Calculated properties

| compound | space group | method | result | observed |
|---|---|---|---|---|
| CuNpSe2 | P21/c | r2SCAN | total magnetic moment per atom 1.00 μ_B/atom | - |
| Ti6Ir5Pd | C2/m | r2SCAN | Ti 3d electron count per atom (filled states) 2.8; titanium 3d band centre (filled states only, Fermi level at zero) -2.68 eV; Ir 5d electron count per atom (filled states) 8.0; iridium 5d band centre (filled states only, Fermi level at zero) -3.63 eV; Pd 4d electron count per atom (filled states) 9.2; palladium 4d band centre (filled states only, Fermi level at zero) -4.21 eV | - |
| La5RhS4 | I4/mmm | r2SCAN+rVV10 | bandwidth of hyperbolic dispersion 0.00 eV; mean interband ε″ (800–2500 nm) 21 | - |
| AgVP2Se6 | P1 | r2SCAN+rVV10 shifted to the HSE06 gap | refractive index at 589 nm for light polarized nearly perpendicular to the ab plane 2.50; refractive index n at 55° from [010] (λ = 589 nm) 3.07; refractive index at 589 nm in a direction 26° from the a axis 3.42 | - |
| TiWN2 | P4/mmm | r2SCAN | g(EF) 0.50 per eV per atom | - |
| BaCrAsO6 | P312 | r2SCAN+U | hull distance 120 meV/atom; density ρ 4.89 g/cm^3 | - |
| TiPdGe | P-62m | r2SCAN | CIE 1976 lightness 76; redness (a*) -3; b* coordinate in CIELAB colour space 2; C*ab 4 | - |
| Rb2ThCl4F2 | C2/m | r2SCAN+rVV10 | electron effective mass along b 8.1 m₀; effective mass of electrons in the [10−1] direction 12 m₀; effective electron mass at 23° to the ab-plane normal 18 m₀ | - |
| La4AgGa | P4/mcc | r2SCAN | shortest Ag–Ag bond length 2.78 Å; shortest Ga–Ga bond length 2.78 Å; dNN(La–Ga) 3.28 Å | - |
| TaMo2O6 | P42nm | r2SCAN+U | pressure coefficient of the band gap dE_g/dP -5.1 meV/GPa; theoretical dE_g/d ln V 1.20 eV; theoretical V(∂Eg^dir/∂V) 1.47 eV; logarithmic volume derivative of the magnetic moment 0.27; K 237 GPa | - |
| ZnFe(PO4)2 | P21/m | r2SCAN+U | shear elastic modulus 35.7 GPa; Young's modulus of elasticity 87.5 GPa; lateral contraction ratio ν 0.22; density ρ 3.78 g/cm^3; K 52.7 GPa; universal anisotropy index A^U 2.1 | - |
| Rb2BaZn2S4 | C2/m | r2SCAN+rVV10 shifted to the HSE06 gap | refractive index at 589 nm for light polarized nearly perpendicular to the ab plane 2.08; RI at 589 nm (along b) 2.13; refractive index at 589 nm in a direction 8° from the a axis 2.14 | - |
| RhIr2Al3 | P4/mmm | r2SCAN | g(EF) 0.21 per eV per atom | - |
| Y3RhPt2Sn3 | P-62m | r2SCAN | CIE 1976 lightness 74; redness (a*) 1; b* coordinate in CIELAB colour space 2; C*ab 2 | - |
| C18H15Cl6NO5 | P1 | r2SCAN+rVV10 | cell volume per atom 11.3 Å³ per atom | volume = 11.86 Å³/atom (298 K, diffraction) |
| Ga3AlO6 | P-1 | r2SCAN | average atomic basin volume of gallium from Bader analysis 7.9 Å3; average atomic basin volume of aluminum from Bader analysis 3.3 Å3; average atomic basin volume of oxygen from Bader analysis 12.4 Å3 | - |